{"formula": "Mo31 S64 Zr1", "sg": "P-6m2, No. 187", "xc": "HSE06", "computed E_gap [eV]": 0.20}
{"formula": "eta-MgZn2", "sg": "P63/mmc", "case": "(10-10) surface", "xc": "r2SCAN", "vacuum work function [eV]": 3.99}
{"formula": "Cu2CdSiSe4", "sg": "I-42m", "xc": "r2SCAN", "E_f [eV atom⁻¹]": -0.48}
{"formula": "pyrochlore cadmium pyroniobate", "measured": "volume = 12.67 Å³/atom (diffraction)", "xc": "r2SCAN", "cell volume per atom [Å3/atom]": 12.8}
{"formula": "Mo1 Nb1 O4", "sg": "Cmmm, No. 65", "xc": "r2SCAN", "highest magnetic moment on any atom [μB]": 1.44, "net magnetization [T]": 0.00, "magnitude of the spin polarization at the Fermi level [%]": 0.00, "lowest energy among non-FM spin configurations, referenced to FM [meV per magnetic atom]": -85}
{"formula": "Th2Os", "sg": "P-3m1", "case": "(0001) surface", "xc": "r2SCAN+rVV10", "vacuum work function [eV]": 2.88}
{"formula": "Bi4Ge3O12", "sg": "I-43d", "xc": "HSE06 with spin-orbit coupling", "HSE06 direct–fundamental gap difference including SOC [eV]": 0.05, "HSE06 band gap reduction due to spin-orbit coupling [eV]": 0.48}
{"formula": "CoNi7Si8", "sg": "P-1", "xc": "r2SCAN", "shear modulus μ [GPa]": 93, "modulus of elasticity [GPa]": 238}
{"formula": "lithium ruthenate (Li2RuO3)", "sg": "C2/m, No. 12", "xc": "r2SCAN", "remark": "the magnetic order is undecided", "net spin moment [μB per atom]": 0.00}
{"formula": "Cu3NbTe4", "sg": "I-42m", "case": "neutral Cu vacancy", "xc": "r2SCAN", "change in net spin moment caused by a single vacancy [μB]": 0.00}
{"formula": "Cu2 Hg1 S1 Se3 Si1", "sg": "Pmn21, No. 31", "xc": "r2SCAN", "E_f [eV atom⁻¹]": -0.39}
{"formula": "Bi2 La1 Pb2", "sg": "Cmcm, No. 63", "case": "(010) face", "xc": "r2SCAN+rVV10", "vacuum work function [eV]": 3.68}
{"formula": "Cu1 K5 Sb2", "sg": "R-3m, No. 166", "xc": "r2SCAN+rVV10", "compression modulus [GPa]": 18}
{"formula": "N1 V8", "sg": "P42/mnm, No. 136", "case": "(310) face", "xc": "r2SCAN", "vacuum work function [eV]": 4.15}
{"formula": "In2 S5 Te1", "sg": "P1, No. 1", "xc": "HSE06", "computed E_gap [eV]": 2.59}
{"formula": "HgCdS2", "sg": "P-4m2", "xc": "r2SCAN+rVV10", "compression modulus [GPa]": 62}
{"formula": "Na3ZnF6", "sg": "P21/c", "xc": "r2SCAN+rVV10", "cell volume per atom [Å3/atom]": 12.0}
{"formula": "ScIn3S6", "sg": "I41/amd", "xc": "HSE06", "computed minimum direct band gap [eV]": 1.85, "computed band gap with SOC [eV]": 1.77}
{"formula": "zinc fluorosilicate (ZnSiF6)", "sg": "R-3, No. 148", "xc": "HSE06", "computed minimum direct band gap [eV]": 8.85}
{"formula": "Cr1 Ni1 Rh2", "sg": "P4/mmm, No. 123", "xc": "r2SCAN", "cell volume per atom [Å3/atom]": 12.9}
{"formula": "Mo2 O11 Se2 Sr1", "sg": "P-1, No. 2", "case": "(100) face", "xc": "r2SCAN", "IP [eV]": 7.68}
{"formula": "Bi3 Pd2 Se1", "sg": "P-3m1, No. 164", "case": "(0001) face", "xc": "r2SCAN", "meta-GGA (r2SCAN) adsorption energy for *H [eV]": 0.41, "meta-GGA (r2SCAN) adsorption energy for *O [eV]": 1.29, "r²SCAN adsorption energy difference ΔE_H* − ΔE_O* [eV]": -0.88}
{"formula": "La3IrSi6O18", "sg": "P3", "xc": "HSE06", "computed minimum direct band gap [eV]": 4.03}
{"formula": "Bi2 Fe1 Na1 O6", "sg": "P21, No. 4", "xc": "r2SCAN+U", "net spin moment [μB per atom]": 0.00}
{"formula": "C2 Nb3", "sg": "C2/m, No. 12", "case": "(201) face", "xc": "r2SCAN", "vacuum work function [eV]": 3.20}
{"formula": "N3 Sc2 Ti1", "sg": "P-3m1, No. 164", "case": "neutral vacancy on the N sublattice, N-rich conditions", "xc": "r2SCAN", "formation enthalpy [eV]": 3.84}
{"formula": "Ga2 Y1", "sg": "P6/mmm, No. 191", "case": "(11-22) face", "xc": "r2SCAN+rVV10", "E_surf [J/m²]": 1.44}
{"formula": "Li2 Mn1 O10 Si4", "sg": "P-1, No. 2", "xc": "HSE06", "computed E_gap [eV]": 4.48}
{"formula": "B8 Nb1 P8 Si15", "sg": "C2, No. 5", "xc": "r2SCANh", "crystal density [g/cm^3]": 2.87, "E_compound − E_competing phases [meV atom⁻¹]": 162}
{"formula": "Ca1 Ga3 Zn1", "sg": "I4mm, No. 107", "case": "(112) face", "xc": "r2SCAN", "E_surf [J/m²]": 0.81}
{"formula": "Cu3 Sr3 Zn1", "sg": "Cmcm, No. 63", "xc": "r2SCAN", "cell volume per atom [Å3/atom]": 24.9}
{"formula": "Ca2InN", "sg": "Cmcm", "case": "temperature: 1000", "xc": "PET-MAD corrected by r2SCAN, by classical dynamics at 300 K", "linear expansion coefficient α at 300 K from MD with a DFT-corrected force field [10⁻⁶/K]": 17.3}